Task: estimate the r2SCAN meta-GGA result for hexagonal Mn3Sn (P6_3/mmc, hexagonal) (external pressure of 6 GPa).
Answer: electronic density of states near the Fermi level (within about 0.2 eV) 0.695 states/eV per atom, spin polarization ratio near the Fermi energy -38.16 % and maximum site-projected spin moment 3.639 μ_B
Experimentally, Mn3Sn (P63/mmc) at ambient pressure has an ordered moment of 3 μB (for Mn, by neutron diffraction).

Task: estimate the r2SCAN meta-GGA result for KUF6 (R-3) (remark: doubtful).
Answer: elastic stiffness constant C44 5.57 GPa, Poisson's ratio (Voigt–Reuss–Hill average) 0.267, longitudinal wave velocity of the polycrystalline aggregate 2.502 km s⁻¹, polycrystalline transverse sound velocity 1.412 km s⁻¹ and Debye temperature derived from elastic moduli 185.7 K

Q: What does r2SCAN meta-GGA give for monoclinic PtSnSe3 (C2/m, monoclinic) (remark: doubtful)?
A: The conduction-band effective mass is 0.34 m0.

Q: What does PET-MAD-S 1.6 (machine-learned potential) give for tetragonal TaMo6 (I4/mmm, tetragonal)?
A: The bulk modulus B is 177 GPa.

Q: What does WC give for Mn2OsSi (F-43m)?
A: The ΔHf is -0.32 eV per atom.

Q: What does DFT (PBEsol) give for orthorhombic CrCo4Ga3 (Pmmm, orthorhombic)?
A: The atomic volume is 11.5 Å³/atom.

Task: estimate the HSE06 hybrid DFT result for Mg2Zn2S2TeSe (Pm).
Answer: D_calc 3.832 g/cm^3, average nearest-neighbor distance 2.455 Å, unit-cell edge length a 6.738 Å, lattice constant b 4.070 Å, lattice parameter c 7.111 Å and angle β between the conventional lattice vectors a and c 90.30 degrees

Q: What does WC give for a two-dimensional structure of ScGeBiTe4 (ε_biax = +3% in plane)?
A: The calculated smallest direct gap is 0.757 eV.

Q: What does rev-vdW-DF2 give for monoclinic ZrTeSe4 (C2/m, monoclinic) ((100) plane strained biaxially by +1.5%)?
A: The strain energy per atom is 3.836 meV atom⁻¹ and the half-trace of the in-plane stress tensor (compression negative) is 1.541 GPa.

Q: What does HSE06 hybrid DFT give for cubic BaNiO3 (Pm-3m, cubic)?
A: The electronic density of states near the Fermi level (within about 0.2 eV) is 0.322 states/eV per atom and the maximum site-projected spin moment is 1.230 μ_B.

Task: estimate the r2SCAN meta-GGA result for orthorhombic MoAsP (Pca2_1, orthorhombic) ((001) plane strained biaxially by +2%).
Answer: atomic volume 16.3 Å³/atom

Task: estimate the SevenNet-0 (machine-learned potential) result for orthorhombic Cu2TiSe2Te (Imm2, orthorhombic) ((001) plane strained biaxially by +1.5%).
Answer: strain energy per atom 1.054 meV atom⁻¹ and half-trace of the in-plane stress tensor (compression negative) 0.467 GPa